Benchmark for C6H14Cl4N4 (Pnnm)

Volume: calculated: r²SCAN+rVV10 10 Å³/atom | measured: 10.22 Å³/atom (150 K, diffraction)